pyrite-type GeN2 (Pa-3, no. 205) by MACE-MPA-0 (machine-learned potential) -> V/N 9 Å3/atom
wolframite-type MgMoO4 (P2/c), at 2 GPa by GGA-PBEsol -> V/N 11 Å3/atom [observed: MgMoO4 (C2/m) at ambient pressure: volume = 13.23 Å³/atom (293 K, diffraction)]
ZrIn3 (I4/mmm, no. 139) by DFT-LDA -> V/N 21 Å3/atom
Ag2CuAl3 (Cmmm, no. 65) by HSE12s -> V/N 16 Å3/atom
Lu3CuO6 (P-1), +2% uniaxial strain along [100] by r²SCAN -> V/N 12 Å3/atom
WFe2ScN (P4/mmm, no. 123) by TM -> V/N 13 Å3/atom
GdCo3Pt2 (P6/mmm, no. 191) by GGA-PBEsol -> V/N 15 Å3/atom
MgBiSe2Br (C2/m, no. 12) by r²SCAN -> V/N 27 Å3/atom
CaAg2In (Fm-3m), at 1.5 GPa by r²SCAN -> V/N 21 Å3/atom
CaB2SiO6 (R-3, no. 148), (11-20) plane strained biaxially by -1% by r²SCAN -> V/N 9 Å3/atom
La2PdZn2 (C2/m, no. 12) by HSE -> V/N 23 Å3/atom
rhodium metal (P63/mmc, no. 194), (0001) plane strained biaxially by +2% by r2SCAN+SOC -> V/N 14 Å3/atom [observed: unstrained Rh (Fm-3m): volume = 13.75 Å³/atom (diffraction)]
FrGe2F5 (I4/mmm, no. 139) by MS0 -> V/N 17 Å3/atom
anti-CdI2-type dititanium oxide (P-3m1, no. 164), +1% axial strain in the [1-100] direction by GFN1-xTB (tight binding) -> V/N 13 Å3/atom
AgZnVSO3 (P1) by r2SCANh -> V/N 17 Å3/atom
HfSeS (P2/m, no. 10) by r2SCAN+D3(BJ) -> V/N 24 Å3/atom
CdSiN2 (I-42d, no. 122), under an applied pressure of 6 GPa by r2SCAN+D4 -> V/N 11 Å3/atom
CdPb2S3 (Immm, no. 71), (001) plane strained biaxially by -0.8% by SevenNet-l3i5 (machine-learned potential) -> V/N 25 Å3/atom
Zr3CuAl3Ge2 (P-62m, no. 189) by PET-MAD-S 1.6 (machine-learned potential) -> V/N 17 Å3/atom
Nb3Pd2 (I4/mmm, no. 139), (001) plane strained biaxially by +1.5% by GGA-PBEsol -> V/N 16 Å3/atom
LiVF6 (C2/m, no. 12) by r2SCAN+D3(BJ) -> V/N 12 Å3/atom
CrAu5 (Cmmm, no. 65), (001) plane strained biaxially by -0.75% by HSE -> V/N 17 Å3/atom
CsCuC2 (P42/mmc, no. 131) by PET-OMAD-S (machine-learned potential) -> V/N 27 Å3/atom
strontium peroxide (Immm, no. 71), under an applied pressure of 2.5 GPa by vdW-DF3-opt2 -> V/N 15 Å3/atom [observed: SrO2 (I4/mmm) at ambient pressure: volume = 13.76 Å³/atom (diffraction)]